DFT results

r2SCAN meta-GGA predicts that Zn₄S₂TeSe (space group P222₁) (2/2 superlattice) has an E_form of -0.81 eV/atom.
HSE06 hybrid DFT predicts that VMoWSi₃C₆ (space group P3m1) (1/1 superlattice) has a calculated energy band gap of 0.00 eV.
HSE06 hybrid DFT gives TaMoCr₂C₂ (space group Pm) a D(E) averaged from about 0.4 eV below to about 0.4 eV above E_F of 0.526 states/eV per atom.
HSE06 hybrid DFT gives UCo4Sn (space group F-43m) (remark: doubtful: it includes the strain energy of another functional's geometry) an E_form of 0.34 eV/atom.
HSE12s predicts that Y2InGaC2O2 (space group P3m1) (1 + 1 superlattice) has a calculated energy band gap of 2.23 eV.
Experimentally, Co2C (Pnnm) has a formation enthalpy of 4 kcal/mol (orthorhombic, 298 K). RPA@PBEsol gives dicobalt carbide (Co₂C) (space group Pnnm) (remark: doubtful: it includes the strain energy of another functional's geometry) an E_form of 0.25 eV/atom.
HSE06 hybrid DFT gives Cs₃RbK₂BiAs (space group P3m1) (2/2 superlattice) a volume of 48.6 Å^3/atom.
vdW-DF-cx gives Ba₂Sr₂SbBiO (space group Cm) (2/2 superlattice) an electron band mass of 0.25 m_e.
DFT-LDA predicts that Nb₂Cr₃Co (space group R-3m) (remark: doubtful: it includes the strain energy of another functional's geometry) has an E_form of -0.07 eV/atom.
HSE06 hybrid DFT predicts that NaPoSe₂ (space group I4₁/amd) has a calculated energy band gap of 0.00 eV.
HSE12s predicts that a two-dimensional crystal of Te₂Se (parallel-stacked bilayer, Te on top of Se) has a calculated smallest valence-to-conduction band gap at the same k-point of 0.837 eV.
MACE-MPA-0 (machine-learned potential) predicts that K₂ZrTiO₆ (space group P2/m) (2/2 superlattice) has an E_form of -2.49 eV/atom.
r2SCAN meta-GGA predicts that Zr₄CoRh (space group P4/nmm) (2/2 superlattice) has a calculated density of 7.659 g/cm^3, an average nearest-neighbour interatomic distance of 2.824 Å, a unit cell dimension a of 3.269 Å, a unit-cell edge length c of 21.38 Å, an average nearest-neighbor distance around Rh (CN = 8) of 2.839 Å and an average nearest-neighbor distance around Co (CN = 8) of 2.813 Å.
r2SCAN meta-GGA gives CdHgTe₂ (space group P3m1) (2/2 superlattice) a volume of 35.4 Å^3/atom.
vdW-DF3-opt1 gives Bi₂TaVO₈ (space group I-4m2) (1/1 superlattice) a m_h* (harmonic average over directions) of 0.797 m_e.
SevenNet-l3i5 (machine-learned potential) gives SrCaRh₂O₂ (space group P-4m2) (1/1 superlattice) an E_form of -1.16 eV/atom.
TM gives LaRhBN (space group P4/nmm) a D(E) averaged from about 0.4 eV below to about 0.4 eV above E_F of 0.221 states/eV per atom.
rSCAN gives VW₃ (space group Immm) a D(E) averaged from about 0.4 eV below to about 0.4 eV above E_F of 0.437 states/eV per atom.
DFT (PBEsol) gives CoPd₂InSb (space group P-6m2) a D(E) averaged from about 0.4 eV below to about 0.4 eV above E_F of 0.713 states/eV per atom and a spin polarization around the Fermi energy of -5.60 %.
When InP (F-43m) is measured, the longitudinal speed of sound is 5.13 km/s and the Debye temperature is 420 K. When InP (zincblende, F-43m) is measured, the transverse speed of sound is 3.1 km/s (300 K). GFN1-xTB (tight binding) predicts that rock salt indium monophosphide has a longitudinal wave speed c_L in a polycrystal of 5.273 km/s, a shear sound speed (polycrystalline) of 2.899 km/s and a Θ_D (elastic) of 354.0 K.
PBEsol+DMFT predicts that V₆RhGa (space group Pm-3) has a maximum PM-phase persistent d-shell moment of 0.274 μ_B, a largest instantaneous d-shell moment m_inst of 1.903 μ_B and a quasiparticle mass enhancement of 1.306.
Experiment gives LaAlO3 (Pm-3m) a volume of 11.11 Å³/atom (diffraction). rSCAN predicts that cubic perovskite lanthanum aluminium oxide has a volume of 10.8 Å^3/atom.
HISS predicts that SrCaGe2O6 (space group Pmma) (2 + 2 superlattice) has an electron band mass of 0.25 m_e.
RPA@PBEsol gives Mn₂FeAl (space group P4/mmm) (remark: doubtful: it includes the strain energy of another functional's geometry) an E_form of -0.07 eV/atom.
r2SCAN meta-GGA predicts that AgIn₃As₂Se₂ (space group P-4m2) has an E_form of -0.45 eV/atom.
DFT-LDA predicts that AlGaTe2 (space group P4/nmm) (4 + 4 superlattice) has a D(E) averaged from about 0.4 eV below to about 0.4 eV above E_F of 0.421 states/eV per atom.
PET-OMat-S (machine-learned potential) gives RhPt₂ (space group I4/mmm) a volume of 15.1 Å^3/atom.
r2SCAN meta-GGA gives Co₄Al₃Si (space group P4/mmm) a D(E) averaged from about 0.4 eV below to about 0.4 eV above E_F of 0.318 states/eV per atom, a spin polarization around the Fermi energy of 50.77 % and a largest on-site spin moment of 0.708 μ_B.
DFT (PBEsol) predicts that Hf₄ZnSn (space group P4/mmm) (1/1 superlattice) has a D(E) averaged from about 0.4 eV below to about 0.4 eV above E_F of 0.672 states/eV per atom, a Hill shear modulus of 42.96 GPa, a Hill-averaged Young's modulus of 114.3 GPa, a ν (Hill average) of 0.330, a longitudinal wave speed c_L in a polycrystal of 3.723 km/s and a shear sound speed (polycrystalline) of 1.875 km/s.
rev-vdW-DF2 predicts that a two-dimensional crystal of Po₂Bi₂S (bilayer, 180° twist, Po on top of Po) has a calculated smallest valence-to-conduction band gap at the same k-point of 0.573 eV.
OFR2 predicts that MoBO₄ (space group I-4) has a volume of 13.9 Å^3/atom.
MS-B86bl gives Nb₅RuGe₂ (space group P-4m2) a D(E) averaged from about 0.4 eV below to about 0.4 eV above E_F of 0.520 states/eV per atom.